Calculated properties

Formula, Space group, System, experimental value, Theory, Remark, Result
ordered Cd0.2Zn0.8S0.8Te0.2, R3m, "(11-20) surface, d_slab = 6.0 Å", -, PBE, -, mean distance to the nearest neighbour 2.354 Å; distance between the film's outermost nuclei 4.846 Å; shortest distance between two atoms 2.266 Å
ordered CsAuBr1.5Cl1.5, Fmm2, -, -, PBE, -, lowest optical phonon at the zone centre (negative if imaginary) 12.92 cm⁻¹
CdGeAs2, -, "(110) film, about 8 Å thick (on the ordered crystal's own axes), with N for the outermost As", -, PBE+D3, -, calculated band gap 0.6 eV
tsumoite (bismuth monotelluride), -, "neutral V_Bi defect (site 3 of 3), 36 atoms per supercell", -, PBE+D3, doubtful, net spin moment of the cell 0.923 μB
BAlN2, P3m1, "(11-20) surface, d_slab = 5.7 Å", -, PBEsol, -, calculated smallest direct gap 2.303 eV
Au4Ti, I4/m, "(110) surface, d_slab = 4.6 Å", -, r2SCAN, -, work function 4.7 eV
rock-salt hafnium carbide, -, -, "a = 4.64 Å (powder, X-ray diffraction)", PBE, -, lattice constant a 4.652 Å
TiO2 (titanium dioxide), P3221, "(10-11) surface, d_slab = 7.8 Å", -, PBEsol, -, mean distance to the nearest neighbour 1.808 Å; distance between the film's outermost nuclei 5.213 Å; shortest distance between two atoms 1.796 Å
half-Heusler FeTiSb, -, "(110) surface, d_slab = 4.2 Å", -, BLYP, -, net moment 0.3 μB per atom
ordered Al0.5Ga0.5Te, -, freestanding sheet, -, r²SCAN+rVV10, -, ionization potential 5.2 eV
ordered Cs0.5K0.5F, P4/mmm, "(110) surface, d_slab = 5.7 Å", -, HSE06@PBE, -, electron affinity 0.7 eV
α-zirconium nitride iodide, Pmmn, "freestanding sheet, 2L", -, PBE0@PBE, -, calculated smallest direct gap 3.196 eV
M'-yttrium tantalate, -, "(010) surface, d_slab = 16.3 Å", -, HSE06@PBE, -, electron affinity 2.8 eV
ordered Sc0.5Al0.5N, R-3m, "(11-20) surface, d_slab = 6.1 Å", -, PET-OMat-S (machine-learned potential), -, surface energy 2.3 J/m²
ZnPtY2, P4/mmm, -, -, r2SCAN, -, density of states within about 0.4 eV of the Fermi level 0.546 states/eV per atom
LaNi2Ge2, I4/mmm, "(100) surface, 4.2 Å film", -, PW91, -, work function 3.7 eV